According to PBE+D3(BJ), CdSiN2 (P3m1, trigonal) (at 3 GPa) has a calculated band-gap energy of 0.00 eV.
At the LDA level, Si3C2 (R3m, rhombohedral) (-4.5% biaxial strain in the (0001) plane) shows a calculated band-gap energy of 0.00 eV.
At the LDA+SOC level, AlYSc2N4 (P4/mmm, tetragonal) (on the lattice of Sc2InAlN4) shows a calculated band-gap energy of 0.00 eV.
According to HSE06@PBE, Cd6Te5Se (P31m, trigonal) (+0.8% biaxial strain in the (0001) plane) has a calculated band-gap energy of 1.21 eV.
At the HSE06 level, ordered InP0.375As0.625 (Pm, monoclinic) (-1% biaxial strain in the (001) plane) shows a calculated band-gap energy of 0.76 eV.
At the PBE0@PBE level, PbZrBa2O6 (Fm-3m, cubic) (-0.75% biaxial strain in the (111) plane) shows a calculated band-gap energy of 4.74 eV.
At the HSE06@PBE level, AlBN2 (Pmm2, orthorhombic) (at 1 GPa) shows a calculated band-gap energy of 3.68 eV.
According to optB88-vdW, Ru2PbSrO6 (I-42m, tetragonal) (+1% biaxial strain in the (110) plane, other dimensions held) has a calculated band-gap energy of 0.00 eV.
In experiments on Ga2PAs (alloy, F-43m), the band gap is 2.0 eV (300 K). According to WC, CuAu-ordered Ga2PAs (P-4m2) has a calculated band-gap energy of 0.96 eV.
At the SCAN level, TiZrPbCaO6 (Pm, monoclinic) shows a calculated band-gap energy of 3.33 eV.
According to RPBE, ordered W0.5Mo0.5O3 (P4/n, tetragonal) (-1.2% biaxial strain in the (001) plane) has a calculated band-gap energy of 0.90 eV.
At the GLLB-SC level, Be2YN2Cl (P-6m2) (+1.6% biaxial strain in the (0001) plane, other dimensions held) shows a calculated band-gap energy of 3.06 eV.
Measurements on unstrained BeO (P63mc) find a band gap of 10.6 eV. At the HSE06@PBE level, wurtzite BeO (P63mc) (-1.5% uniaxial strain along [0001]) shows a calculated band-gap energy of 9.55 eV.
According to PBE+D4, ordered In0.5Ga0.5Se (P-6m2, hexagonal) has a calculated band-gap energy of 0.32 eV.
According to PBE, Sn3HfO8 (P-4m2, tetragonal) has a calculated band-gap energy of 1.39 eV.
As measured, unstrained Ga2Y (C32, P6/mmm) has a band gap of 0 eV (a metal, no gap). At the LAK level, Ga2Y (P6/mmm, hexagonal) (-3% uniaxial strain along [0001]) shows a calculated band-gap energy of 0.00 eV.